Benchmark for Ce6B2C3Br3 (P2/m)

Volume: calculated: r2SCAN 21.97 Å³/atom | expt.: 22.21 Å³/atom (diffraction)